Calculated properties

| Formula | Symmetry | System | Theory | Remark | Result | lab value |
|---|---|---|---|---|---|---|
| RbK2I2 | P4/nmm, tetragonal | (110) surface | r2SCAN+rVV10 | - | work function Φ 1.9 eV | - |
| BaSrYCu4O8 | Amm2 | (115) surface | r²SCAN | - | specific surface energy 1.0 J/m2 | - |
| InAlNbTe5 | P2_1/c, monoclinic | - | r2SCAN+rVV10 | - | ΔHf -0.5 eV per atom | - |
| calcium hexafluorotitanate | Fm-3m, cubic | - | r²SCAN | - | mean atomic volume 17 Å^3/atom | CaTiF6 (R-3m): volume 16.99 Å³/atom (diffraction) |
| Ti2RuO7 | P2_1/c, monoclinic | - | r2SCAN+rVV10 | - | max. atomic moment 1.03 μB; Js 0.00 T; spin polarization ratio at the Fermi energy (absolute value) 0.00 %; E(lowest non-FM order) − E(FM) -101 meV per magnetic atom | - |
| SrC2 | R-3m | - | HSE | - | computed bandgap 0.2 eV | - |
| SrB2O3(OH)2 | P21 | - | r2SCAN+rVV10 | - | mean atomic volume 9 Å^3/atom | - |
| Ag3Sn5Bi2 | P-3m1 | - | r2SCAN+rVV10 | - | mean atomic volume 26 Å^3/atom | - |
| Ba3Zr2S7 | P4_2/mnm, tetragonal | - | an optimally tuned hybrid (PBE-based) | - | optimally tuned short-range exact-exchange fraction 28.3 %; position variance ⟨r²⟩ − ⟨r⟩² of the tuning Wannier function 2.69 Å² | - |
| Ti2Sn | P6_3/mmc, hexagonal | - | derived from the RPA on formation and cohesion (on r2SCAN's orbitals) | - | RPA formation energy of the compound per Sn atom -1.23 eV | - |
| WMo2O7 | P-1, triclinic | - | r2SCAN+rVV10 | - | ΔHf -2.2 eV per atom | - |
| Bi2Zn2Mn3In4Te8 | Pmm2, orthorhombic | - | GLLB-SC | - | computed Eg (GLLB-SC) 0.55 eV | - |
| Co2Au2O5 | P4_2mc, tetragonal | - | r2SCAN+U | - | max. atomic moment 2.45 μB; Js 0.00 T; E(lowest non-FM order) − E(FM) -44 meV per magnetic atom | - |
| Sr3MnO4 | Pmn2_1, orthorhombic | - | r²SCAN | - | bulk modulus K 94 GPa | - |
| Y5B | P2/c, monoclinic | - | r²SCAN | the magnetic order is undecided | max. atomic moment 0.36 μB; Js 0.00 T; spin polarization ratio at the Fermi energy (absolute value) 0.00 %; E(lowest non-FM order) − E(FM) -6 meV per magnetic atom | - |
| Ti4MnInGa2 | Pmmm | - | r²SCAN | - | mean atomic volume 17 Å^3/atom | - |
| germanium disulfide | Cc, monoclinic | - | r2SCAN+rVV10 | - | bulk modulus K 17 GPa | GeS2 (amorphous): bulk modulus 13.5 GPa |
| AgPt2O2 | Imma | - | r²SCAN | - | ρ 12.15 g/cm^3; cohesive energy of the solid 4.34 eV per atom; total DOS at the Fermi energy 0.378 per eV per atom | - |
| Fe5OsAl2 | Immm, orthorhombic | - | r²SCAN | - | total magnetic moment per atom 1.6 μ_B/atom | - |
| La2HfO4 | Cmce | - | r²SCAN | - | mean atomic volume 17 Å^3/atom | - |
| Ca3ZrO5 | Pnma, orthorhombic | - | r²SCAN | - | mean atomic volume 14 Å^3/atom | - |
| AgIrS2 | P2_1/m, monoclinic | - | r²SCAN | - | total magnetic moment per atom 0.0 μ_B/atom | - |
| chalcopyrite BeSiP2 | - | - | r²SCAN | - | ρ 2.46 g/cm^3; energy relative to the most stable decomposition products -153 meV per atom; cohesive energy of the solid 4.26 eV per atom | - |
| Nd2ZrVO6 | P2_1/c, monoclinic | - | r²SCAN | 4f moments left out | max. atomic moment 2.12 μB; Js 0.00 T; E(lowest non-FM order) − E(FM) -8 meV per magnetic atom | - |